PBEsol run on rutile SnO2 (space group P42/mnm) (remark: doubtful) finished: mean electronic relative permittivity = 4.654 [expt.: electronic permittivity 3.92 (rutile, low temperature)]
PBEsol run on monoclinic SnGaScMgN4 (space group Pm), +3.6% biaxial strain in the (100) plane (remark: doubtful) finished: mean electronic relative permittivity = 6.741
PBE run on monoclinic InSc2YN4 (space group P2/m), -1% uniaxial strain along [001] (remark: doubtful) finished: mean electronic relative permittivity = 10.08, long-wavelength refractive index (mean over directions) = 3.175
PBE run on 4H-SiC, -3% uniaxial strain along [0001] finished: mean electronic relative permittivity = 7.035 [expt.: unstrained SiC (4-layer polytype, P63mc): electronic permittivity 6.56 (in the basal plane, long-wavelength limit of Cauchy fit to measured indices)]
PBE run on rock-salt BaS finished: mean electronic relative permittivity = 4.808, long-wavelength refractive index (mean over directions) = 2.193, birefringence (extraordinary less ordinary index) = 0.000 [expt.: electronic permittivity 4.5 (rock-salt), refractive index 2.155 (B1, rock salt, at 589 nm)]
PBEsol run on trigonal Zn2SSe (space group P3m1), +2.4% biaxial strain in the (0001) plane, other dimensions held (remark: doubtful) finished: mean electronic relative permittivity = 6.806, long-wavelength refractive index (mean over directions) = 2.609
PBEsol run on 2H delafossite InCuO2 (remark: doubtful) finished: mean electronic relative permittivity = 5.513, long-wavelength refractive index (mean over directions) = 2.348
PBEsol run on orthorhombic Ga2PAs (space group Pmn21) (remark: doubtful) finished: mean electronic relative permittivity = 11.73, long-wavelength refractive index (mean over directions) = 3.424
r2SCAN run on rock-salt MgO, +3% biaxial strain in the (111) plane finished: mean electronic relative permittivity = 3.044, long-wavelength refractive index (mean over directions) = 1.745, birefringence (extraordinary less ordinary index) = -0.016 [expt.: unstrained MgO (Fm-3m): electronic permittivity 2.95 (table mostly at 300 K), refractive index 1.736 (mean index)]
PBE run on rhombohedral BiLiO3 (space group R-3c) (remark: doubtful) finished: mean electronic relative permittivity = 7.458
PBEsol run on GaAlPAs (space group R3m), -0.5% biaxial strain in the (11-20) plane (remark: doubtful) finished: mean electronic relative permittivity = 10.45, long-wavelength refractive index (mean over directions) = 3.232
PBE run on hexagonal Ba2CsAsBr2 (space group P-6m2), -1.5% biaxial strain in the (0001) plane (remark: doubtful) finished: mean electronic relative permittivity = 4.839